First-principles data

According to r2SCAN+rVV10, Pb2SnZr3O9 [P4/mmm] (remark: doubtful: it includes the strain energy of another functional's geometry) has a ΔH_f of -2.7 eV atom⁻¹.
At the HSE06 hybrid DFT level, Tl2TeO4 [I4/mmm] shows a theoretical energy band gap of 1.9 eV.
At the PET-OMAD-S (machine-learned potential) level, Zr4B3C [Pm-3m] shows a ΔH_f of -0.5 eV atom⁻¹.
At the DFT (PBEsol) level, TiCrMo2N4 [No. 164] shows a lowest optical phonon frequency at Γ (imaginary shown as negative) of 141.9 cm⁻¹.
According to MGGAC, Zn2Ni9Fe [No. 123] (at 7.5 GPa) has a net spin moment of 0.7 Bohr magnetons per atom.
According to r2SCAN meta-GGA, rutile-type TaO2 (+2.25% uniaxial strain along [100]) has an atomic volume of 12 Å3/atom. In experiments on unstrained TaO2 (I41/a), the volume is 11.31 Å³/atom (diffraction).
According to MACE-MPA-0 (machine-learned potential), SnIn2GeTe4 [No. 1] has a Hill-averaged shear modulus G_H of 17.45 GPa, a Hill-averaged Young's modulus of 45.62 GPa, a highest Γ-point phonon frequency of the simulation cell of 122.7 cm⁻¹, an energy relative to the P2/m ordering of 0.073 meV per atom, a Poisson's ratio (Hill) of 0.307 and a polycrystalline longitudinal sound velocity of 3.144 km/s.
According to r2SCAN meta-GGA, Ti5Al11 [P4mm] has an atomic volume of 16 Å3/atom.
At the PBEsol+D3(BJ) level, B2Al3N4P [I-4m2] shows an atomic volume of 10 Å3/atom.
According to DFT-LDA, Pt5NiPd4 [P4/mmm] (on the lattice of Pt5NiCu4) has a net spin moment of 0.0 Bohr magnetons per atom.
At the MACE-MPA-0 (machine-learned potential) level, Cu2Ag2Co3 [No. 12] shows an atomic volume of 13 Å3/atom.
At the PET-OMat-S (machine-learned potential) level, IrTlS2 [No. 194] shows a ΔH_f of -0.3 eV atom⁻¹.